{"formula": "monoclinic Sn₂VMoSe₈", "sg": "P2/m", "case": "P = 4 GPa", "xc": "rev-vdW-DF2", "calculated VBM–CBM gap [eV]": 0.00}
{"formula": "orthorhombic AlLaO₃", "sg": "Imma", "case": "biaxially strained by +2.4% in the (001) plane", "xc": "PBEsol", "calculated VBM–CBM gap [eV]": 3.74, "observed": "unstrained AlLaO3 (perovskite, R-3c): band gap 5.6 eV"}
{"formula": "BaMgC2O6", "sg": "R-3c", "case": "at 12 GPa", "xc": "r2SCAN+D4", "calculated VBM–CBM gap [eV]": 4.83}
{"formula": "trigonal Sn₃SSe₅", "sg": "P3m1", "case": "biaxially strained by +2% in the (0001) plane", "xc": "PBE+D3", "calculated VBM–CBM gap [eV]": 0.25, "observed": "unstrained Sn3SSe5 (alloy, P-3m1): optical gap 1.41 eV (300 K, piezoreflectance)"}
{"formula": "monoclinic InAg₂", "sg": "Cm", "case": "+2.4% (001) biaxial strain, out-of-plane dimension fixed", "xc": "PBE", "calculated VBM–CBM gap [eV]": 0.00}
{"formula": "HfSnO4", "sg": "Cmmm", "xc": "GW (G0W0@PBE)", "calculated VBM–CBM gap [eV]": 4.03}
{"formula": "Ni2Ge", "sg": "Pnma", "case": "-3% biaxial strain in the (100) plane, other dimensions held", "xc": "r2SCAN", "calculated VBM–CBM gap [eV]": 0.00}
{"formula": "tetragonal Al₂GaScN₄", "sg": "P4/mmm", "xc": "HSE06", "calculated VBM–CBM gap [eV]": 1.97}
{"formula": "rhombohedral BiSbSe₂Te", "sg": "R3m", "case": "-2% [11̄00] uniaxial strain", "xc": "HSE06@PBE", "remark": "doubtful: the gap is so narrow that the bands may be crossed or inverted", "calculated VBM–CBM gap [eV]": 0.07, "observed": "unstrained BiSbSe2Te (phase not stated): band gap 0.3 eV (single crystal, approximate, bulk gap of topological insulator)"}
{"formula": "tetragonal TiHf₄N₅", "sg": "I4/mmm", "case": "biaxially strained by +1% in the (001) plane", "xc": "LDA", "calculated VBM–CBM gap [eV]": 0.00}
{"formula": "cubic MoInCsS₄", "sg": "F4̄3m", "xc": "HSEsol", "calculated VBM–CBM gap [eV]": 1.43}
{"formula": "InS", "case": "two-dimensional structure", "xc": "HSEsol", "calculated VBM–CBM gap [eV]": 2.86}
{"formula": "tetragonal TaLaO₄", "sg": "P4̄m2", "xc": "r2SCAN", "calculated VBM–CBM gap [eV]": 2.43}
{"formula": "wurtzite InP", "xc": "HSE06+D3(BJ)", "calculated VBM–CBM gap [eV]": 1.28, "observed": "InP (P63mc): band gap 1.42 eV (nanostructure, 300 K, photoluminescence)"}
{"formula": "trigonal HgCdSSe", "sg": "P3m1", "case": "biaxially strained by +1% in the (0001) plane", "xc": "PBE0", "calculated VBM–CBM gap [eV]": 1.24}
{"formula": "monoclinic Al₆Ni₂TaTi₃", "sg": "P2/m", "xc": "PBE", "calculated VBM–CBM gap [eV]": 0.00}
{"formula": "tetragonal KCsF₂", "sg": "P4/mmm", "case": "same cell size and shape as CsRbF₂", "xc": "PBEsol", "calculated VBM–CBM gap [eV]": 4.91}
{"formula": "monoclinic AlGa₅P₆", "sg": "Cm", "case": "+2% (001) biaxial strain, out-of-plane dimension fixed", "xc": "PBE0@PBE", "calculated VBM–CBM gap [eV]": 2.83}
{"formula": "rhombohedral HfZrS₄", "sg": "R3̄m", "xc": "r2SCAN", "calculated VBM–CBM gap [eV]": 0.25}
{"formula": "Hf2SnPtS8", "sg": "P2/m", "case": "-2.4% uniaxial strain along [100]", "xc": "GW (G0W0@PBE)", "calculated VBM–CBM gap [eV]": 1.40}
{"formula": "trigonal AlInPAs", "sg": "P3m1", "case": "biaxially strained by -2.4% in the (0001) plane", "xc": "HSE06@PBE", "calculated VBM–CBM gap [eV]": 1.23}
{"formula": "PtS2", "sg": "Pnnm", "xc": "PBEsol", "calculated VBM–CBM gap [eV]": 0.00, "observed": "PtS2 (P-3m1): band gap 0.7 eV (powder, quoted from Hulliger)"}
{"formula": "Ta2O5", "sg": "Cmmm", "case": "-1% biaxial strain in the (100) plane", "xc": "PBEsol", "calculated VBM–CBM gap [eV]": 2.10, "observed": "unstrained Ta2O5 (phase not stated): band gap 4.0 eV"}
{"formula": "trigonal WTaS₃Se", "sg": "P3m1", "xc": "LAK", "calculated VBM–CBM gap [eV]": 0.00}
{"formula": "cubic ZnMg₃O₄", "sg": "Pm3̄m", "case": "+0.5% [110] uniaxial strain", "xc": "GW (G0W0@PBE)", "calculated VBM–CBM gap [eV]": 4.19}
{"formula": "tetragonal TiZrPb₂O₆", "sg": "P4/mmm", "xc": "PBE", "calculated VBM–CBM gap [eV]": 1.69}
{"formula": "orthorhombic In₈SeSTe₆", "sg": "Cmm2", "case": "+2% [001] uniaxial strain", "xc": "PBE0", "calculated VBM–CBM gap [eV]": 1.19}
{"formula": "orthorhombic PrNa₂Te₂F", "sg": "Cmmm", "case": "same cell size and shape as Na₂ScTe₂F", "xc": "PBE", "calculated VBM–CBM gap [eV]": 0.00}
{"formula": "Ni4Ag3In3", "sg": "P2/m", "case": "+1.5% biaxial strain in the (100) plane", "xc": "PBE", "calculated VBM–CBM gap [eV]": 0.00}
{"formula": "monoclinic PtIrSi₂", "sg": "P2₁/m", "case": "biaxially strained by +0.5% in the (010) plane", "xc": "PBEsol", "calculated VBM–CBM gap [eV]": 0.00}
{"formula": "orthorhombic InSbPAs", "sg": "Pmm2", "xc": "PBEsol+D3(BJ)", "calculated VBM–CBM gap [eV]": 0.00}
{"formula": "monoclinic GaInScN₃", "sg": "C2/c", "xc": "PBE", "calculated VBM–CBM gap [eV]": 1.51}